Calculated properties

Task: estimate the LDA result for the Ga3P2As(11-20) surface (No. 156) (5.8 Å thick film).
Answer: ionization potential 5.46 eV

Q: What does PBE give for the ordered Mg0.25Zn0.75O(010) surface (No. 8) (8.2 Å thick film)?
A: The ionization potential is 5.89 eV.

Task: estimate the PBE result for the ordered AlP0.5As0.5(11-20) surface (No. 160) (11.8 Å thick film).
Answer: ionization potential 5.49 eV

Task: estimate the PBEsol result for the hexagonal La2O3(0001) surface (No. 164) (12.1 Å thick film).
Answer: ionization potential 5.54 eV

Task: estimate the rev-vdW-DF2 result for a 2D form of ordered Hf0.75Ti0.25S2 (No. 10) (number of layers: 2).
Answer: ionization potential 6.33 eV

Q: What does PBE give for the rock-salt ScN(001) surface (No. 225) (9.0 Å thick film)?
A: The ionization potential is 3.52 eV.

Task: estimate the PBE+D3(BJ) result for the (11-20) surface of CdZnS2 (P3m1) (7.9 Å film).
Answer: ionization potential 6.12 eV

Q: What does PBEsol give for the ordered Hg0.5Mg0.5Te(11-20) surface (No. 160) (9.2 Å thick film)?
A: The ionization potential is 5.38 eV.

Task: estimate the PBE0@PBE result for a 2D form of orthorhombic GeS (No. 62) (number of layers: 2).
Answer: ionization potential 5.62 eV
Measurements on GeS (orthorhombic (GeS-type, Pnma)) find an ionisation energy of 5.7 eV (photoemission).

Q: What does WC give for the 4H-SiC(10-10) surface (hydrogen-terminated film, 5.4 Å thick)?
A: The ionization potential is 5.09 eV.

Q: What does BLYP give for the (10-10) surface of YAl2N3 (P-3m1) (13.4 Å film)?
A: The ionization potential is 1.98 eV.

Q: What does PBE0+D3(BJ) give for the In2O3(100) surface (No. 12) (19.3 Å thick film)?
A: The ionization potential is 7.86 eV.
In experiments on In2O3 (Ia-3), the ionisation energy is 8.15 eV.